DFT results

[r2SCAN] Cs4Pr2Se3S4 (space group No. 3): incompressibility = 30 GPa
[r2SCAN+rVV10] NaCu5S3 (space group No. 182): incompressibility = 59 GPa
[r2SCAN+U] Ni5Ti3O12 (space group No. 148): incompressibility = 202 GPa
[r2SCAN+U] Mg(VO)2(PO4)2 (space group No. 14): incompressibility = 100 GPa
[r2SCAN] ScRh2In (space group P63/mmc): incompressibility = 143 GPa
[r2SCAN] FePtSb6 (space group No. 12): incompressibility = 94 GPa
[r2SCAN] CaY7N8 (space group No. 225): incompressibility = 159 GPa
[r2SCAN] BaCa2Te3 (space group No. 164): incompressibility = 36 GPa
[r2SCAN+U] Ba4NiO5 (space group No. 71): incompressibility = 88 GPa
[r2SCAN] Cs5SnP3 (space group No. 12): incompressibility = 10 GPa
[r2SCAN] La2BiOF (space group I-4m2): incompressibility = 77 GPa
[r2SCAN] PaPtGa (space group No. 216): incompressibility = 138 GPa
[PBEsol] CaZr2N3 (space group No. 164): incompressibility = 202 GPa
[r2SCAN+rVV10] Ba3P (space group P-31m): incompressibility = 11 GPa
[r2SCAN] CrWO4 (space group No. 12): incompressibility = 256 GPa
[r2SCAN] Pb2LuTaO6 (space group No. 146): incompressibility = 105 GPa
[r2SCAN+rVV10] Sb(BO3)(TeO3) (space group No. 4): incompressibility = 52 GPa
[r2SCAN] FeCoSi2 (space group No. 4): incompressibility = 233 GPa
[r2SCAN] BeTiGeO5 (space group No. 62): incompressibility = 154 GPa
[r2SCAN+rVV10] 3R-CuScO2: incompressibility = 153 GPa
[r2SCAN+U] NiCoO3 (space group No. 148): incompressibility = 225 GPa
[r2SCAN+D4] CdI2-type IrTe2: incompressibility = 62 GPa [measured: bulk modulus = 132 GPa]
[r2SCAN] CsYZnTe3 (space group No. 63): incompressibility = 20 GPa
[LDA] Lu4NiN3 (space group No. 99): incompressibility = 165 GPa
[r2SCAN] rock-salt MgSe (space group Fm-3m): incompressibility = 66 GPa [measured: bulk modulus = 62.8 GPa (powder, energy-dispersive X-ray diffraction under pressure)]
[r2SCAN] Ni2Si3 (space group P63/mmc): incompressibility = 173 GPa
[r2SCAN+rVV10] BeGa2GeN4 (space group No. 7): incompressibility = 205 GPa
[r2SCAN] Gd6CoTe2 (space group No. 189): incompressibility = 56 GPa
[r2SCAN+rVV10] BaBi3 (space group No. 12): incompressibility = 31 GPa
[r2SCAN] TaWReBe (space group No. 216): incompressibility = 243 GPa
[r2SCAN+U] Na10Cu5Ti4GeO20 (space group No. 12): incompressibility = 114 GPa
[r2SCAN] Ta3VC4 (space group Cmmm): incompressibility = 304 GPa